hexagonal CdTe, (11-20) slab, thickness t = 11.5 Å by HSE06@PBE => calculated bandgap 2.2 eV; vs measured: CdTe (P63mc): band gap 1.47 eV (film, UV-Vis absorption)
Ge2Si3 [R-3m] by GGA-PBEsol => lattice parameter a 3.903 Å, unit-cell parameter c 47.75 Å
orthorhombic GeS, two-dimensional (2D) nanosheet, layer count 3 by rev-vdW-DF2 => cleaving energy 0.5 J/m2
ordered Ga0.5Al0.5N [P3m1], (11-20) slab, thickness t = 4.7 Å by PBE+D3(BJ) => CBM depth below vacuum 3.8 eV
AuSbS2 [P4mm], two-dimensional (2D) nanosheet, layer count 3 by LDA => calculated bandgap 0.0 eV
Si7C [R3] by r²SCAN => calculated bandgap 0.0 eV
InGa2Sb3 [Imm2], (010) slab, thickness t = 20.2 Å by PBE+D3(BJ) (remark: doubtful: it includes the strain energy of another functional's geometry) => surface formation energy 0.6 J/m2
Cu2ScGaO4 [P-3m1] by SevenNet-0 (machine-learned potential) => incompressibility 136 GPa
CoWP [Pnma], (100) slab, thickness t = 8.7 Å by GGA-PBE => surface formation energy 2.8 J/m2
BaTiO3 [Pmm2], neutral Ti vacancy, under +1.5% of biaxial strain in the (100) plane, 30-atom cell by GGA-PBEsol => maximum local spin moment 0.364 Bohr magnetons
CsCNS [Pnma], (100) surface, 4.1 Å film by GGA-PBE => VBM depth below vacuum 5.7 eV
Li2Cu2SeTe [P4mm], substitutional bismuth impurity at the tellurium site (Bi_Te), sublattice concentration 1/4 by r²SCAN => lattice parameter a 4.009 Å, unit-cell parameter c 6.544 Å, average of the 9 shortest interatomic distances from the doping site 2.789 Å, relative change in mean atomic volume 0.222 %
NbV [Cmmm], (010) slab, thickness t = 13.9 Å by GGA-PBE => mean nearest-neighbor separation 2.652 Å, geometric slab thickness excluding atomic radii 11.62 Å, minimum interatomic distance 2.612 Å
ordered HgS0.2Se0.8 [R3m], (11-20) slab, thickness t = 6.5 Å by GGA-PBEsol => VBM depth below vacuum 5.3 eV
L12 NbCo3 [Pm-3m], (111) surface, 6.2 Å film by GGA-PBEsol => mean nearest-neighbor separation 2.489 Å, geometric slab thickness excluding atomic radii 4.104 Å, minimum interatomic distance 2.482 Å
PbBi2Se4 [R-3m], two-dimensional (2D) nanosheet, layer count 2 by rVV10 => CBM depth below vacuum 5.2 eV